r2SCAN predicts that BiAlSr₂O₆ in Fm3̄m, No. 225 (at 3 GPa) (remark: doubtful) has a theoretical energy gap of 0.99 eV. PBE predicts that TiZrSr₂O₆ in Pmm2, No. 25 has a theoretical energy gap of 2.44 eV. PBE0@PBE gives Hf₃Si₃N₈ in R3, No. 146 a theoretical energy gap of 4.77 eV. PBE gives LaAlGe in I41md (-0.75% uniaxial strain along [110]) a theoretical energy gap of 0.00 eV. As measured, unstrained LaAlGe (I41md) has a band gap of 0 eV (a metal, no gap). LDA predicts that PO₂ in Fm3̄m, No. 225 has a theoretical energy gap of 0.00 eV. rev-vdW-DF2 gives fcc aluminum a theoretical energy gap of 0.00 eV. Measurements on it find a band gap of 0 eV (a metal, no gap). RPBE gives Ta₂Co in Fm3̄m, No. 225 a theoretical energy gap of 0.00 eV. Experimentally, Ta2Co (C16, I4/mcm) has a band gap of 0 eV (a metal, no gap). r2SCAN+rVV10 gives Zn₂SnCdO₄ in Imm2, No. 44 (at 7.5 GPa) a theoretical energy gap of 0.00 eV.